Simulation summary

crystal	symmetry	system	functional	computed bandgap energy [eV]	experiment
LiYTe2	I41/amd	-	r2SCANh	1.76	-
AgI	Fm-3m	-	HSE06	1.83	AgI (P63mc): band gap 2.8 eV
MoO3	P63	+2.4% biaxial strain in the (10-10) plane, other dimensions held	HSE06	3.54	unstrained MoO3 (orthorhombic, Pnma): band gap 3.03 eV (powder, UV-vis diffuse reflectance)
monoclinic Ca₃Sn₂PbTe₆	C2/m, #12	-	GW (G₀W₀@r2SCAN)	0.74	-
orthorhombic W₃S₈O	Cmmm, #65	at a pressure of 4 GPa	PBEsol	0.00	-
tetragonal YCo₂Ge₂	I4/mmm, #139	(001) biaxial strain, ε∥ = +3%, ε⊥ = 0	HSE06	0.00	-
Sc2Ni2Ge	Immm	+3% biaxial strain in the (010) plane	HSE06	0.00	-
tetragonal HfWCu	P4/nmm, #129	-	HSE06	0.00	-